cubic rhenium trioxide, chlorine replacing oxygen, substituted fraction x = 1/24 by GGA-PBE (remark: doubtful: it includes the strain energy of another functional's geometry) → substitution energy 3.09 eV
Ga4Al2As5Sb in Pm, Bi substituting for Sb, 1 in 4 by PBEsol+D3(BJ) (remark: doubtful: it includes the strain energy of another functional's geometry) → substitution energy 0.61 eV
L11 CuNi (10-10) surface, thickness t = 4.3 Å by r²SCAN → surface energy 2.25 J/m2
BiSbTe3 in P21/m, freestanding sheet, 1-layer-thick film by HSE06@PBE → calculated smallest direct gap 1.428 eV
Zn3SiGe2N6 in C2/m, neutral Zn vacancy (site 2 of 2), 36-atom cell, from the pure elements by PET-OMat-S+D3(BJ) (machine-learned potential) → defect formation energy 1.89 eV
Hg-1223 (Cu3Ca2Ba2HgO8), neutral copper-site vacancy (site 2 of 2), calculated in a cell of 32 atoms by GGA-PBE → mean outward shift of the defect site's first shell of neighbours 0.116 Å, largest shift of a host atom 0.116 Å
Ga4Te3Se in P3m1 by HSEsol → calculated widest gap near the Fermi level 0.768 eV, calculated gap between filled and empty levels 0.768 eV
CaNa2OF2 in P4/mmm, cadmium replacing sodium, substituted fraction x = 1/8 by GGA-PBE → lattice constant a 4.698 Å, lattice constant c 4.679 Å, mean distance from the doped site to its 4 nearest neighbours 2.377 Å, change in volume per atom 1.322 %
Cu2InGaO4 in P-3m1, (11-20) surface, 6.4 Å film by GGA-PBE → calculated smallest direct gap 0.509 eV
manganese phosphide in Pnma by GGA-PBEsol → volume 11.5 Å³/atom; vs measured: volume 12.34 Å³/atom (diffraction)
ordered Ga0.75Al0.25As in P3m1 by RPBE+D3 → calculated widest gap near the Fermi level 0.701 eV, calculated gap between filled and empty levels 0.701 eV; vs measured: Ga0.75Al0.25As (alloy, F-43m): band gap 1.81 eV (film, 300 K, direct, reflectivity)
iron(II) oxide (101) surface in P42/mmc, thickness t = 4.9 Å by GGA-PBE (remark: not the ground state) → mean distance to the nearest neighbour 1.883 Å, distance between the film's outermost nuclei 3.789 Å, shortest distance between two atoms 1.857 Å
Al2Mg (11-20) surface in P-3m1, thickness t = 7.4 Å by PBE+D3(BJ) (remark: doubtful: it includes the strain energy of another functional's geometry) → surface energy 1.13 J/m2
2H-WSSe in P63mc, sheet, 1 layer by HSE06@PBE (remark: doubtful) → ionization energy 6.01 eV
Co3Ti3SiGe2 in P-6 by GGA-PBEsol → net moment 0.00 μB/atom
ordered InGa0.5Al0.5O3 in R3, neutral indium-site vacancy (site 1 of 2), calculated in a cell of 40 atoms by GGA-PBEsol → mean outward shift of the defect site's first shell of neighbours 0.111 Å, largest shift of a host atom 0.212 Å
GaTa12Ge3 in Fm-3 by GGA-PBE → energy of mixing from Ta3Ge and Ta3Ga in the Pm-3n structure 0.908 meV/atom
anti-CdI2-type dititanium oxide (10-10) surface, thickness t = 12.9 Å by GGA-PBE → density of states within about 0.2 eV of the Fermi level 1.029 states/eV per atom
AlInNSb (11-20) surface in P3m1, thickness t = 5.9 Å by r²SCAN+SOC (remark: doubtful: the gap is so narrow that the bands may be crossed or inverted) → calculated smallest direct gap 0.385 eV
Al3LuO6 in R-3 by GGA-PBE → energy of formation -3.08 eV/atom
ordered AlP0.2As0.6Sb0.2 in R3m, neutral arsenic-site vacancy (site 1 of 3), calculated in a cell of 70 atoms by GGA-PBEsol → mean outward shift of the defect site's first shell of neighbours -0.375 Å, largest shift of a host atom 0.795 Å
ZrHfCN in P3m1 by GGA-PBE → volume 12.4 Å³/atom
SnTaBa2O6 in P4/mmm by LDA → density of states within about 0.4 eV of the Fermi level 0.155 states/eV per atom
Al2Hf4CN (11-20) surface in P-3m1, thickness t = 4.8 Å by GGA-PBEsol → mean distance to the nearest neighbour 2.295 Å, distance between the film's outermost nuclei 3.121 Å, shortest distance between two atoms 2.077 Å
Mg3Zn2O5 in C2/m, (100) surface, 17.3 Å film by r²SCAN → mean distance to the nearest neighbour 2.027 Å, distance between the film's outermost nuclei 16.12 Å, shortest distance between two atoms 1.874 Å
disilicon carbide (001) surface in Fd-3m, thickness t = 8.1 Å by GGA-PBEsol → work function 4.02 eV
β-silicon nitride (0001) surface, thickness t = 4.4 Å by GGA-PBEsol → mean distance to the nearest neighbour 1.669 Å, distance between the film's outermost nuclei 3.616 Å, shortest distance between two atoms 1.612 Å
SnHfO4 (010) surface in Cmmm, thickness t = 10.3 Å by GGA-PBE → surface energy 1.22 J/m2
ordered Ge0.5Si2.5N4 in Pm, neutral silicon-site vacancy (site 2 of 5), calculated in a cell of 28 atoms by PBE+D3(BJ) → net spin moment of the cell 4 μB, largest spin moment on one atom 0.799 μB
Al3CuNi in P-3m1, lithium replacing copper, substituted fraction x = 1/6 by r²SCAN → density of states within about 0.4 eV of the Fermi level 0.191 states/eV per atom
Ga3Al2AsSb4 in Imm2, neutral Ga-on-Al antisite (next to 2 As and 2 Sb), 50-atom cell, from the pure elements by LDA → defect formation energy 0.22 eV
ordered CuGa0.5Al0.5O2 (10-10) surface in P-3m1, thickness t = 5.0 Å by r²SCAN → electron affinity 3.69 eV